Computed values

FeAsTe (P21/c)
functional: DFT-HSE06
calculated least direct gap: 1.62 eV
calculated band gap with spin-orbit coupling: 1.52 eV

Zn₂NI (No. 62)
functional: DFT-HSE06
calculated least direct gap: 3.06 eV
calculated band gap with spin-orbit coupling: 2.85 eV

ordered GaAs₀.₇₅P₀.₂₅ (No. 215)
functional: DFT-HSE06
calculated least direct gap: 1.76 eV
expt.: GaAs0.75P0.25 (alloy, F-43m): band gap = 1.72 eV (film, photoluminescence)

PtGeS (No. 29)
functional: DFT-HSE06
calculated least direct gap: 2.00 eV
density: 9.83 g/cm³
energy above competing phases: -172 meV/atom

RbScO₂ (No. 166)
functional: DFT-HSE06
calculated least direct gap: 5.32 eV
calculated band gap with spin-orbit coupling: 4.90 eV

ordered Cd₀.₅Zn₀.₅GeP₂ (No. 82)
functional: DFT-HSE06
calculated least direct gap: 1.91 eV
calculated band gap with spin-orbit coupling: 1.83 eV

Ag₂MgSiSe₄ (No. 7)
functional: DFT-HSE06
calculated least direct gap: 2.37 eV
density: 4.77 g/cm³
energy above competing phases: -4 meV/atom

ordered CdGeSb₀.₅As₁.₅ (No. 5)
functional: DFT-HSE06
calculated least direct gap: 0.35 eV
calculated band gap with spin-orbit coupling: 0.25 eV

ordered In₀.₂₅Ga₀.₇₅N (No. 8)
functional: DFT-HSE06
calculated least direct gap: 2.18 eV
calculated band gap with spin-orbit coupling: 2.18 eV
expt.: In0.25Ga0.75N (alloy, P63mc): band gap = 2.55 eV (film, 105 nm, 295 K, optical transmission)

Au₂SnSe₃ (No. 9)
functional: DFT-HSE06
calculated least direct gap: 1.36 eV
calculated band gap with spin-orbit coupling: 1.18 eV

orthorhombic Sr2Si (Pnma)
functional: DFT-HSE06
calculated least direct gap: 0.79 eV

AgIn₅Te₈ (No. 5)
functional: DFT-HSE06
calculated least direct gap: 0.89 eV
calculated band gap with spin-orbit coupling: 0.70 eV
expt.: AgIn5Te8 (alloy, I-42m): band gap = 0.99 eV (UV-vis absorption)